Zr2N2S in P-3m1; HSE06; calculated band gap E_g: 1.48 eV [expt.: Zr2N2S (P63/mmc): optical gap = 2.9 eV (film, nanostructure, 99 nm, ellipsometry)]
tetragonal perovskite PTO, +2.4% biaxial (001) strain at constant perpendicular cell length; HSE06; calculated band gap E_g: 3.01 eV
orthorhombic silicon carbide in Cmmm; TPSS; calculated band gap E_g: 0.00 eV [expt.: SiC (phase not stated): band gap = 3.0 eV (indirect)]
zinc-blende AlAs in F-43m, -3% uniaxial strain along [111], other dimensions held; HSE06@PBE; calculated band gap E_g: 1.84 eV [expt.: unstrained AlAs (F-43m): band gap = 2.2 eV (298 K)]
rock-salt zirconium monocarbide in Fm-3m, under 6 GPa; PBE; calculated band gap E_g: 0.00 eV
cubic Ba2MgWSe6 in Fm-3m; HSE06; calculated band gap E_g: 0.00 eV
tetragonal SrCaF4 in P4/mmm; PBE; calculated band gap E_g: 6.74 eV
SrSi in Cmcm, on the lattice of BaSi; r2SCAN; calculated band gap E_g: 0.00 eV
half-Heusler TaFeSb in F-43m; LDA; calculated band gap E_g: 0.97 eV [expt.: band gap = 0.53 eV (room-temperature FTIR reflectance)]
Sc4Ag3Rh in Im-3m; PBEsol; calculated band gap E_g: 0.00 eV
w-BN in P63mc; PBE0; calculated band gap E_g: 7.29 eV [expt.: BN (phase not stated): band gap = 5.9 eV (298 K)]
orthorhombic Mg4H5F3 in Imm2; PBEsol; calculated band gap E_g: 4.18 eV
B2NP in P-4m2; PBE0@PBE; calculated band gap E_g: 2.74 eV
zinc-blende ZnS in F-43m, +2.4% biaxial strain in the (001) plane; HSE06@PBE; calculated band gap E_g: 3.20 eV [expt.: unstrained ZnS (zincblende, F-43m): band gap = 3.8 eV (direct)]
zinc-blende GaP in F-43m, -2.25% biaxial strain in the (001) plane, other dimensions held; r2SCAN; calculated band gap E_g: 1.72 eV [expt.: GaP (F-43m): band gap = 2.2 eV (p-type)]
trigonal PtCuAl3 in P3m1; WC; calculated band gap E_g: 0.00 eV
tetragonal calcium acetylide, under 15 GPa; RPBE; calculated band gap E_g: 0.74 eV
β-lithium antimonide, +0.8% biaxial strain parallel to (001); PBEsol; calculated band gap E_g: 0.66 eV [expt.: unstrained Li3Sb (β, Fm-3m): band gap = 1.25 eV]
hcp cadmium metal, -1.5% biaxial strain parallel to (10-10); PBE; calculated band gap E_g: 0.00 eV [expt.: unstrained Cd (P63/mmc): band gap = 0 eV (a metal, no gap)]
tetragonal HfTaC2 in P4/nmm, at the lattice parameters of HfZrC2; WC; calculated band gap E_g: 0.00 eV
monoclinic sodium azide in C2/m; r2SCAN; calculated band gap E_g: 4.48 eV
HfTiSi in R3m; PBE; calculated band gap E_g: 0.00 eV
stishovite (SiO2) in P42/mnm, at 4 GPa; HSE06@PBE; calculated band gap E_g: 7.76 eV [expt.: SiO2 (P42/mnm) at ambient pressure: optical gap = 8.75 eV (single crystal, 290 K, optical absorption threshold)]
indium(III) phosphide, uniaxial [001] strain of -1.5%; GLLB-SC; calculated band gap E_g: 1.41 eV [expt.: unstrained InP (zinc blende, F-43m): band gap = 1.34 eV (300 K)]